hexagonal Ba3RuN3 (space group P6_3/m, #176) | DFT (r2SCAN) | lattice parameter along the a axis 8.225 angstrom | c 5.511 angstrom
Ta3W3Mo (space group R3m) | DFT (r2SCAN) | lattice parameter along the a axis 4.537 angstrom | c 19.53 angstrom
orthorhombic gallium antimonate (space group Pnc2, #30) | DFT (r2SCAN) | lattice parameter along the a axis 5.001 angstrom | b 4.557 angstrom | c 5.588 angstrom | density ρ 6.663 g/cc | average nearest-neighbor distance 1.962 angstrom | average distance between Ga and its 6 nearest neighbours 1.998 angstrom [experimental value: GaSbO4 (tetragonal, P42/mnm): density = 6.57 g/cm³ (powder, from lattice parameters, X-ray density)]
trigonal CsAu3S2 (space group P-3m1, #164) | hybrid DFT (HSE06) | lattice parameter along the a axis 6.388 angstrom | c 5.613 angstrom [experimental value: a = 6.192 Å (single crystal, single-crystal diffraction)]
cubic MgAc2NiO6 (space group Fm-3m, #225) | DFT (r2SCAN) | lattice parameter along the a axis 7.814 angstrom
trigonal SrCa2P2 (space group P-3m1, #164) | DFT (r2SCAN) | lattice parameter along the a axis 4.706 angstrom | c 7.493 angstrom | density ρ 2.655 g/cc | average nearest-neighbor distance 2.924 angstrom | average distance between Sr and its 6 nearest neighbours 3.280 angstrom
trigonal ordered In0.75Ga0.25Se (space group P3m1, #156), I-for-Se substitution (site 2 of 4), 25% I doping | r2SCAN+D3(BJ) (remark: doubtful: the cells may differ in a second way, such as a distortion that only some of them made, so their differences needn't come from the stated change) | lattice parameter along the a axis 3.976 angstrom | c 17.40 angstrom | mean dopant-site bond length (CN = 3) 3.068 angstrom | relative change in volume per atom 3.870 %
triclinic GaAl6P3As4 (space group P-1, #2) | DFT (r2SCAN) | lattice parameter along the a axis 3.647 angstrom | b 6.344 angstrom | c 11.05 angstrom
monoclinic ordered CdSe0.2Te0.8 (space group Cm, #8), S-for-Te substitution (site 2 of 2), sublattice concentration 1/12 | DFT (r2SCAN) | lattice parameter along the a axis 7.865 angstrom | b 22.73 angstrom | c 4.546 angstrom | mean dopant-site bond length (CN = 4) 2.586 angstrom | relative change in volume per atom -2.117 %
orthorhombic Al2MnWO8 (space group Cmmm, #65) | DFT (r2SCAN) | lattice parameter along the a axis 6.215 angstrom | b 6.473 angstrom | c 5.727 angstrom
CsCl-type ScPd | DFT (r2SCAN) | lattice parameter along the a axis 3.295 angstrom [experimental value: a = 3.283 Å (CsCl type)]
Mg6ZrS8 (space group I4/mmm), Sb substituting for S (6-fold site), 1 in 16 | DFT (r2SCAN) | lattice parameter along the a axis 7.459 angstrom | c 10.56 angstrom | mean dopant-site bond length (CN = 6) 2.773 angstrom | relative change in volume per atom 3.872 %
cubic monocalcium silicate perovskite, Au-for-Ca substitution, sublattice concentration 1/8 | DFT (r2SCAN) | lattice parameter along the a axis 3.582 angstrom | relative change in volume per atom 0.523 %
tetragonal Mg2AgInSe4 (space group I-42m, #121), Ga-for-In substitution, sublattice concentration 1/5 | DFT (r2SCAN) | lattice parameter along the a axis 6.063 angstrom | c 11.68 angstrom | mean dopant-site bond length (CN = 4) 2.425 angstrom | relative change in volume per atom -1.167 %
Ca2La2Ir (space group P2/m) | DFT (r2SCAN) | lattice parameter along the a axis 5.610 angstrom | b 5.610 angstrom | c 5.885 angstrom
orthorhombic ZnY2GeN4 (space group Fmm2, #42) | DFT (r2SCAN) | lattice parameter along the a axis 7.042 angstrom | b 7.044 angstrom | c 9.520 angstrom | density ρ 5.230 g/cc | average nearest-neighbor distance 2.015 angstrom | average distance between Y and its 4 nearest neighbours 2.228 angstrom
trigonal TlSnGaF6 (space group P3, #143), Sb-for-Sn substitution, sublattice concentration 1/6 | DFT (r2SCAN) | lattice parameter along the a axis 5.692 angstrom | c 5.250 angstrom | mean dopant-site bond length (CN = 3) 2.176 angstrom | relative change in volume per atom -0.436 %
monoclinic Ba2CaB2S6 (space group C2/m, #12), P-for-S substitution (site 1 of 2), sublattice concentration 1/18 | DFT (r2SCAN) | lattice parameter along the a axis 11.55 angstrom | b 6.594 angstrom | c 8.025 angstrom | average distance from the dopant site to its nearest neighbor 1.837 angstrom | relative change in volume per atom 0.795 %
phi-AgIn2 | DFT (r2SCAN) (remark: doubtful: the k-mesh, or the interpolation on it, may be too coarse) | lattice parameter along the a axis 6.828 angstrom | c 5.787 angstrom [experimental value: a = 6.87, c = 5.6 Å (γ, CuAl2 type (C16))]
Fe2P-type Pt2Ge, Mg-for-Ge substitution (site 1 of 2), 11.1% Mg doping | DFT-PBEsol | lattice parameter along the a axis 6.822 angstrom | c 3.414 angstrom | mean dopant-site bond length (CN = 9) 2.637 angstrom | relative change in volume per atom 0.534 %
Zr2Ti3V3N4 (space group Pm), C substituting for N (next to 2 Ti and 4 V), 1 in 8 | DFT (r2SCAN) | lattice parameter along the a axis 5.041 angstrom | b 3.038 angstrom | c 9.858 angstrom | mean dopant-site bond length (CN = 6) 2.066 angstrom | relative change in volume per atom 0.955 %
monoclinic SrIn2I4 (space group C2/m, #12) | r2SCAN+rVV10 | lattice parameter along the a axis 15.24 angstrom | b 4.735 angstrom | c 10.35 angstrom
monoclinic Hg2ZnSTe2 (space group Cm, #8), As-for-Te substitution (site 2 of 4), 12.5% As doping | DFT (r2SCAN) | lattice parameter along the a axis 14.53 angstrom | b 4.312 angstrom | c 12.39 angstrom | mean dopant-site bond length (CN = 4) 2.531 angstrom | relative change in volume per atom -2.538 %
monoclinic Ba4PbSeI2 (space group P2/m, #10), S-for-I substitution (site 1 of 2), sublattice concentration 1/8 | DFT (r2SCAN) | lattice parameter along the a axis 8.614 angstrom | b 4.900 angstrom | c 8.744 angstrom | mean dopant-site bond length (CN = 6) 3.400 angstrom | relative change in volume per atom -1.955 %